Compound & Space group & System & Functional & Remark & Result & measured \\
\hline
SnSi7 & Cm & - & HSE & - & theoretical smallest direct gap 1.054 eV & - \\
Rb2Cu2OSe & Amm2 & - & r²SCAN & - & electron effective mass 0.47 m_e & - \\
trigonal Ti$_{2}$CN$_{4}$ & P$\bar{3}$m1 & - & GGA-PBEsol & - & formation energy -0.94 eV/atom & - \\
MgZr4InC2 & P-6m2 & - & HSE & - & density of states within about 0.2 eV of the Fermi level 0.423 states/eV per atom & - \\
orthorhombic CsRbLi$_{2}$Hg$_{2}$Se$_{4}$ & Cmm2 & on the lattice of CsRbLi2Hg2Te4 & GW (G0W0 from PBEsol) & - & theoretical smallest direct gap 3.167 eV & - \\
tetragonal Mg$_{5}$ZnSe & P4/mmm & - & HSE & - & formation energy -0.17 eV/atom & - \\
tetragonal Sc$_{4}$PdHg & P4/mmm & - & r²SCAN+rVV10 & - & volume 21.5 Å³/atom & - \\
orthorhombic Cd$_{3}$Hg$_{3}$Se$_{2}$Te$_{4}$ & C222 & - & GGA-PBEsol & - & formation energy -0.29 eV/atom & - \\
GaSnSb & P-3m1 & - & HSE & - & formation energy -0.09 eV/atom & - \\
cubic Ba$_{2}$SrSO$_{6}$ & Fm$\bar{3}$m & - & r²SCAN+D3(BJ)-ATM & - & lowest optical phonon at the zone centre (negative if imaginary) 118.0 cm⁻¹; mean electronic relative permittivity 3.849; long-wavelength refractive index (mean over directions) 1.962; birefringence (extraordinary less ordinary index) 0.000 & - \\
tetragonal BaGeN$_{2}$ & P4/nmm & - & GGA-PBEsol & - & bulk modulus 111 GPa & - \\
Ag2HgGeS2TeSe & P1 & on the lattice of Ag2HgSnS2TeSe & MACE-MPA-0 (machine-learned potential) & without LO-TO splitting & highest zone-center phonon 287 cm-1 & - \\
orthorhombic Ti$_{3}$Pt$_{2}$PdGa$_{2}$Al & Amm2 & - & AM05 & doubtful: the average over energy may be far from the value at the Fermi level itself, and can even change the other way & density of states within about 0.2 eV of the Fermi level 0.624 states/eV per atom & - \\
RaP2O6 & P-31m & - & HSE & - & theoretical smallest direct gap 6.322 eV & - \\
orthorhombic GeNb$_{3}$C$_{3}$Sn & Pmm2 & - & rVV10 & - & lowest optical phonon at the zone centre (negative if imaginary) 34.71 cm⁻¹ & - \\
AuCuIn4 & P4/mmm & +1% biaxial strain in the (110) plane & PET-MAD-S 1.6 (machine-learned potential) & - & lowest optical phonon at the zone centre (negative if imaginary) 54.14 cm⁻¹ & - \\
hexagonal Ag$_{3}$Rh & P6$_{3}$/mmc & - & HISS+SOC & - & density of states within about 0.2 eV of the Fermi level 0.269 states/eV per atom & - \\
monoclinic AgHfPO$_{5}$ & C2/c & - & r²SCAN & without LO-TO splitting & highest zone-center phonon 1078 cm-1 & - \\
hexagonal YZrNi$_{4}$Ga$_{2}$ & P$\bar{6}$m2 & - & HSE & - & density of states within about 0.2 eV of the Fermi level 0.570 states/eV per atom & - \\
Ag2GeSTe2 & P3m1 & - & r²SCAN & - & formation energy -0.03 eV/atom & - \\
monoclinic Cd$_{6}$Te$_{3}$S$_{2}$Se & Cm & - & r²SCAN & - & formation energy -0.66 eV/atom & - \\
monoclinic CaBi$_{2}$SO$_{3}$ & Cm & - & r²SCAN & - & density 6.001 g/cm³; mean distance to the nearest neighbour 2.234 Å; lattice constant a 11.24 Å; lattice constant b 3.562 Å; lattice constant c 7.652 Å; β of the conventional cell 103.6 ° & - \\
tetragonal Ag$_{2}$HgSnS$_{4}$ & I$\bar{4}$2m & - & r²SCAN+SOC & - & formation energy -0.33 eV/atom & - \\
ScGa2AlSb4 & C2/m & - & MACE-MPA-0 (machine-learned potential) & without LO-TO splitting & highest zone-center phonon 194 cm-1 & - \\
tetragonal TaRuRhAl & I$\bar{4}$m2 & - & PET-OMAD-S (machine-learned potential) & - & lowest optical phonon at the zone centre (negative if imaginary) 155.8 cm⁻¹ & - \\
CsGeO6I & P312 & - & AFQMC & - & cohesive energy 3.675 eV/atom & - \\
FeSb2 & I4/mcm & - & GGA-PBEsol & - & volume 19.1 Å³/atom & FeSb2 (Pnnm): volume = 20.32 Å³/atom (diffraction) \\
orthorhombic MgGaNO & Pca2$_{1}$ & - & TASK & - & theoretical band gap 3.66 eV & - \\
tetragonal LiAgSO$_{4}$ & I$\bar{4}$ & - & MACE-MPA-0 (machine-learned potential) & - & volume 14.8 Å³/atom & - \\
monoclinic SrGe$_{2}$Br$_{3}$Cl$_{3}$ & Cm & - & SCAN+rVV10 & - & volume 28.9 Å³/atom & - \\
tetragonal Nb$_{3}$CoMo$_{4}$ & P4/mmm & - & GGA-PBEsol & - & bulk modulus 231 GPa & - \\
Cu2CdSiTe3S & Cm & - & GGA-PBEsol & - & longitudinal speed of sound in a polycrystal 4.060 km/s; transverse speed of sound in a polycrystal 2.065 km/s; elastic Debye temperature 236.1 K & - \\